First-principles data

r²SCAN gives LaNi2Si (R-3m) a magnetic moment per atom of 0.00 Bohr magnetons per atom.

r²SCAN gives LuAu2 (I4/mmm) a ħω_p (r²SCAN) of 5.24 eV, an electrical resistivity of a square nanowire 8 nm wide at 300 K (r2SCAN) of 22.0 μΩ·cm, a Ziman resistivity ρ$_{e}$-ph at T = 77 K (r²SCAN) of 1.76 μΩ·cm, a r2SCAN relative temperature coefficient of the electron-phonon resistivity, d(ln ρ)/dT, at 300 K of 0.34 % per K, a r2SCAN Drude scattering time τ at 300 K of 21.5 fs and a ratio of the resistivity along the least conductive direction to that along the most conductive of 1.25.

perturbation theory for the dielectric response (r2SCAN) predicts that Be$_{5}$Sb$_{2}$Br$_{4}$ (#157) has an ε$_{∞}$ (polaron model input) of 5.18.

r²SCAN gives CuBe2AlB2 (P-4m2) a cell volume per atom of 9.8 Å³/atom.

rev-vdW-DF2 gives WAg$_{2}$S$_{4}$ (#121) a crystallographic density D$_{x}$ of 5.18 g cm⁻³ and a ΔE vs. competing phases of 116 meV atom⁻¹.

HSE predicts that antifluorite K$_{2}$Se has a calculated bandgap of 3.01 eV.

HSE gives SnNa$_{2}$O$_{2}$ (#61) a calculated direct band gap of 2.99 eV.

rev-vdW-DF2 gives PdSiSe$_{3}$ (#12) an enthalpy of formation of -0.36 eV/atom.

r2SCAN, from the optical spectrum predicts that Pb$_{3}$In$_{2}$Zr$_{3}$C$_{2}$ (#166) has a plasma frequency of the Drude term of 5.11 eV.

r²SCAN gives Zr$_{4}$CN$_{3}$ (#139) a cell volume per atom of 12.3 Å³/atom.

PBE, for the best-conducting or the mean polarisation gives Nb$_{2}$TiC (#139) (wavelength: 450, thickness: 10) a lowest plasmon energy ħω_p (highest-conductivity or averaged polarization) of 10.69 eV.

the Bethe-Salpeter equation (on r2SCAN's bands) gives CsYO2 (P63/mmc) a total oscillator strength of the lowest bright exciton of 0.65 per nm³, a ΔE$_{ST}$ of 26.0 meV, a lowest bright exciton oscillator strength for optimally polarised light of 1.9 per nm³, a BSE-calculated electron–hole binding energy of the lowest-lying spin-singlet exciton of 0.391 eV, an energy offset ΔE of the lowest optically bright exciton from the lowest singlet state of 9 meV and an E(first non-dark singlet) − E(S$_{1}$) of 9 meV.

r²SCAN gives LaC$_{6}$ (#166) a cell volume per atom of 11.1 Å³/atom.

HSE predicts that RbSbP2S6 (P21) has a calculated direct band gap of 3.33 eV.

r2SCAN+rVV10 gives NaCaBS3 (P-6) an enthalpy of formation of -1.33 eV/atom.

r2SCAN, of the electrons alone, at long wavelengths predicts that TiGeO$_{4}$ (#109) has a refractive index n of 2.360 and an optical birefringence of 0.135.

r²SCAN gives epsilon-VO$_{5}$P (#9) a magnetic moment per atom of 0.00 Bohr magnetons per atom.

r²SCAN predicts that TiLi$_{2}$H$_{6}$ (#189) has a cell volume per atom of 6.9 Å³/atom.

r²SCAN predicts that NaLiW2N2F8 (P-4) has a crystallographic density D$_{x}$ of 4.60 g cm⁻³, a ΔE vs. competing phases of 29 meV atom⁻¹ and a crystal binding energy relative to isolated atoms of 4.93 eV/atom.

r2SCAN+rVV10 predicts that Bi$_{2}$CaNa$_{4}$ (#166) has an enthalpy of formation of -0.61 eV/atom.

r2SCAN+rVV10 gives infinite-layer CuCaO$_{2}$ a highest magnetic moment on any atom of 0.47 μ_B, a μ$_{0M}$ of 0.00 T and an energy of the lowest non-ferromagnetic order relative to the ferromagnetic state of -39 meV per magnetic atom. Experimentally, CuCaO2 (P4/mmm) has an ordered moment of 0.51 μB (for Cu).

GGA-PBE gives MoBeSr$_{2}$N$_{4}$ (#82) a crystallographic density D$_{x}$ of 4.83 g cm⁻³, a ΔE vs. competing phases of 123 meV atom⁻¹ and a crystal binding energy relative to isolated atoms of 5.07 eV/atom.

r²SCAN gives SrLiN (#131) a static dielectric constant of 12.5.

rev-vdW-DF2 predicts that SnGeI4 (P21/m) has an enthalpy of formation of -0.39 eV/atom.

r2SCAN+rVV10 gives CuGa3P2S2 (P-4m2) an enthalpy of formation of -0.60 eV/atom.

the Wannier-Mott model (on r2SCAN's masses and permittivity) predicts that NaCaInSb2 (Cmc21) has an a$_{exc}$ (Wannier-Mott) of 114.8 Å and an excitonic binding energy E$_{B}$ from the Mott–Wannier model of 0.005 eV.

HSE gives Ca2CdAs2 (Cmc21) a calculated bandgap of 1.58 eV. Experiment gives it a band gap of 1.0 eV (UV/vis absorption).

r²SCAN gives TaScSr$_{2}$O$_{6}$ (#87) a cell volume per atom of 13.1 Å³/atom.

r²SCAN predicts that Zr4P4S (I4/m) has a magnetic moment per atom of 0.00 Bohr magnetons per atom.

r²SCAN predicts that Ru$_{2}$CaP$_{2}$ (#139) has an enthalpy of formation of -1.02 eV/atom.

r²SCAN gives RuSi$_{2}$P$_{2}$ (#9) an ion-clamped dielectric constant of 16.10, a min. optical phonon freq. of 139 1/cm, a highest zone-centre phonon wavenumber with the longitudinal-optical (LO) correction of 534 1/cm, a maximum principal refractive index n$_{max}$ of 4.07 and an average Ru BEC of -4.96 e.

GGA-PBEsol gives Al$_{4}$AuLaSi$_{2}$ (#166) a lowest principal resistivity ρ$_{min}$ at 300 K (phonon scattering only) of 13.02 μΩ·cm, a ratio of the resistivity along the least conductive direction to that along the most conductive of 3.30, a phonon-limited electrical resistivity at 77 K from the Ziman formula of 2.00 μΩ·cm, a relative temperature coefficient of the electron-phonon resistivity, d(ln ρ)/dT, at 300 K of 0.39 % per K, a Drude relaxation time at 300 K of 19.3 fs and a Drude plasma frequency ω$_{p}$ from PBEsol of 3.86 eV.